Simulation summary

spinel MnCr₂S₄ by AM05 -> calculated band gap 0.00 eV
γ-CsPbI₃ by rVV10 (remark: it relaxed far from the starting structure) -> calculated band gap 1.83 eV
NaCl-type SrTe by r2SCANh -> calculated band gap 2.66 eV [lab value: smallest direct gap = 3.6 eV (optical spectroscopy)]
Ca2Ta2O7 (space group C2) by r2SCAN+D3 -> calculated band gap 3.86 eV
monoclinic HfO₂ by RPBE -> calculated band gap 4.12 eV [lab value: band gap = 5.8 eV (monoclinic)]
B2 CsCl by r2SCANh -> calculated band gap 6.63 eV [lab value: band gap = 8.3 eV]
K2CrO4 (space group Pnma) by PBE0 -> calculated band gap 5.45 eV
Ru2TiSi (space group Fm-3m) by B3LYP -> calculated band gap 1.14 eV [lab value: band gap = 0.24 eV (polycrystal)]
alpha-Li₂O by HSE06+D3 -> calculated band gap 6.83 eV [lab value: optical gap = 6.6 eV (optical absorption)]
AgBiP2S6 (space group P-1), on the r2SCAN+rVV10 structure by mBJ -> calculated band gap 1.58 eV [lab value: band gap = 1.7 eV (powder, 295 K, diffuse reflectance)]
Cr2SiO4 (space group Fddd) by vdW-DF3-opt2 -> calculated band gap 1.73 eV
RbAg2SbS4 (space group P3221), on the r2SCAN+rVV10 structure by HISS -> calculated band gap 2.24 eV
half-Heusler HfCoSb (space group F-43m, cubic) by revPBE+D3 -> calculated band gap 1.16 eV
Na₂CdSnS₄ (space group C2, monoclinic), at the r2SCAN+rVV10 geometry by QSGW with the vertex -> calculated band gap 3.78 eV
BaGa₄Se₇ (space group Pc, monoclinic), at the r2SCAN+rVV10 geometry by HLE17 -> calculated band gap 2.15 eV [lab value: band gap = 2.91 eV (80 K)]
monoclinic Bi₃FeMo₂O₁₂ by r2SCANh -> calculated band gap 3.34 eV
α-CaSiN₂, r²SCAN-relaxed geometry by LAK -> calculated band gap 4.20 eV [lab value: optical gap = 4.16 eV (orthorhombic, powder, diffuse reflection spectrum)]
CuB2O4 (space group I-42d) by HSE -> calculated band gap 3.77 eV [lab value: band gap = 4.0 eV (tetragonal, single crystal, optical absorption)]
demicheleite-(Br) (BiSBr) (space group Pnma) by LAK -> calculated band gap 2.50 eV [lab value: band gap = 1.95 eV (experimental value quoted from Springer Materials)]
chalcopyrite AgInSe2 (space group I-42d), on the r2SCAN+rVV10 structure by CAM-B3LYP -> calculated band gap 3.29 eV [lab value: band gap = 1.2 eV (chalcopyrite, 298 K)]
B6P (space group R-3m), on the r2SCAN structure by LAK -> calculated band gap 2.90 eV [lab value: band gap = 3.3 eV (boron carbide type, 300 K, indirect, E perpendicular to c, optical absorption)]
CsCl-type CsAu, r²SCAN-relaxed geometry by HISS -> calculated band gap 1.11 eV [lab value: optical gap = 2.5 eV (strong excitonic absorption threshold, weaker absorption at lower energies, optical absorption)]
RbY(TeO₃)₂ (space group Pnma, orthorhombic), r²SCAN-relaxed geometry by mBJ -> calculated band gap 4.02 eV
KSi₂P₃ (space group C2/c, monoclinic) by optB88-vdW -> calculated band gap 1.07 eV
monoclinic TlGaSe2 (space group C2/c) by GGA-PBE (remark: it relaxed far from the starting structure) -> calculated band gap 1.37 eV [lab value: band gap = 1.93 eV (indirect)]
α-GeSe, at the r2SCAN+rVV10 geometry by CAM-B3LYP -> calculated band gap 3.84 eV [lab value: band gap = 1.0 eV (single crystal, optical absorption)]
Ge, r²SCAN-relaxed geometry by G0W0@r2SCAN, plus r2SCAN's shift by spin-orbit coupling -> calculated band gap 0.68 eV
CsLu₇S₁₁ (space group Cmce, orthorhombic) by optB86b-vdW -> calculated band gap 1.74 eV
YCl₃ (space group C2/m, monoclinic) by r2SCANh -> calculated band gap 6.10 eV
antifluorite K₂Te, at the r2SCAN+rVV10 geometry by r2SCAN0 -> calculated band gap 3.84 eV
chalcopyrite LiGaTe₂ by B3LYP -> calculated band gap 2.61 eV [lab value: band gap = 2.31 eV (chalcopyrite)]
LuCd₄O(BO₃)₃ (space group Cm, monoclinic), r²SCAN-relaxed geometry by an optimally tuned hybrid with spin-orbit coupling -> calculated band gap 4.67 eV